At the SevenNet-l3i5 (machine-learned potential) level, AlSc3O6 in Pm shows a lowest optical-branch frequency at the BZ center (negative for an imaginary mode) of -72.59 1/cm.

Experimentally, Al2O3 (R-3c) has a bulk modulus of 253.5 GPa (295 K, Voigt-Reuss-Hill average of measured elastic constants). According to PET-OMAD-S (machine-learned potential), Al2O3 in Fdd2 has a B0 of 209 GPa.

According to PBE, FeCoNi in Imm2 (+2% biaxial strain in the (001) plane) has an a of 2.523 Å, a lattice parameter b of 3.648 Å, a cell parameter along the c axis of 7.478 Å, a mass density of 8.369 g/cm^3, a mean nearest-neighbor separation of 2.483 Å and a shortest center-to-vertex distance in the Fe coordination polyhedron of 2.481 Å.

According to LDA, TaScO4 in P-4m2 has an average volume per atom of 10.1 A^3/atom.

According to PBE+D3(BJ), AlGaNAs in Pmm2 (-2% axial strain in the [001] direction) has an average volume per atom of 16.1 A^3/atom.

At the PBE level, MgSnN2 in R3m shows an average volume per atom of 14.5 A^3/atom.

According to PBE, a sheet of In2Te3 (+2% biaxial strain in its plane) (remark: doubtful) has a density of electronic states g(E) within roughly 0.2 eV on either side of the Fermi level of 0.394 states/eV per atom.

According to r2SCAN+rVV10, Zn7MgS6Se2 in P3m1 (+3% biaxial strain in (0001), no Poisson relaxation) has a reciprocal of the direction-averaged inverse hole effective mass of 0.457 m_e.